{"formula": "Co4NiCu3", "sg": "R-3m", "xc": "MS1", "net magnetic moment μ [Bohr magnetons per atom]": 0.92}
{"formula": "monoclinic MnF3", "sg": "C2/c", "case": "↑↑↓↓", "xc": "DFT (r2SCAN)", "net magnetic moment μ [Bohr magnetons per atom]": 0.00}
{"formula": "orthorhombic TiCo2PtAl2", "sg": "Amm2", "xc": "DFT (r2SCAN)", "net magnetic moment μ [Bohr magnetons per atom]": 0.31}
{"formula": "cubic PuRu2", "sg": "Fd-3m", "xc": "optB86b-vdW", "net magnetic moment μ [Bohr magnetons per atom]": 1.35}
{"formula": "CeTeF", "sg": "P63/mmc", "xc": "DFT (PBEsol)", "net magnetic moment μ [Bohr magnetons per atom]": 0.33}
{"formula": "ilmenite-type NiTiO3", "case": "4 GPa", "xc": "DFT (r2SCAN)", "net magnetic moment μ [Bohr magnetons per atom]": 0.40, "measured": "NiTiO3 (R-3) at ambient pressure: saturation moment per atom 0.446 μB (in a saturating field, 1.5 K, pulsed-field magnetisation)"}
{"formula": "trigonal Ni6FeIr", "sg": "P-3m1", "xc": "BEEF-vdW", "net magnetic moment μ [Bohr magnetons per atom]": 0.92}
{"formula": "monoclinic NaRuO3", "sg": "P21/m", "xc": "TPSS", "net magnetic moment μ [Bohr magnetons per atom]": 0.20}
{"formula": "orthorhombic Cr4Cu2CN", "sg": "Pmm2", "case": "+1.5% axial strain in the [001] direction", "xc": "MS1", "remark": "doubtful", "net magnetic moment μ [Bohr magnetons per atom]": 0.56}
{"formula": "α-Sr2CrO4", "sg": "I4/mmm", "case": "spins parallel", "xc": "DFT (r2SCAN)", "net magnetic moment μ [Bohr magnetons per atom]": 0.29}
{"formula": "TaVO4", "sg": "Pmn21", "xc": "SCAN", "net magnetic moment μ [Bohr magnetons per atom]": 0.33}
{"formula": "RhNi6Ag", "sg": "P4/mmm", "case": "on the lattice of RhNi6Cu", "xc": "DFT (r2SCAN)", "net magnetic moment μ [Bohr magnetons per atom]": 0.62}